Computed values

formula; symmetry; functional; average volume per atom [Å3/atom]; lab value
β-Mo2O8Zr; -; PET-MAD-S 1.6 (machine-learned potential); 13.0; volume 13.00 Å³/atom (diffraction)
cubic MgPtZn; F-43m, cubic; r²SCAN; 18.4; -
2H-NiO3Sr; -; r²SCAN; 11.9; -
monoclinic Br4Cl2CsLiTe; C2, monoclinic; HSE; 37.6; -
BaZnO2; Pna21; HSE; 17.2; BaZnO2 (P3121): volume 17.00 Å³/atom (diffraction)
orthorhombic BaCdRh2; Pmmn, orthorhombic; PET-OMat-S (machine-learned potential); 26.6; -
monoclinic ordered Mg0.5Cd0.5S; Cm, monoclinic; SevenNet-0 (machine-learned potential); 24.6; -
MoAl; P4/nmm; PET-OMAD-S (machine-learned potential); 15.0; -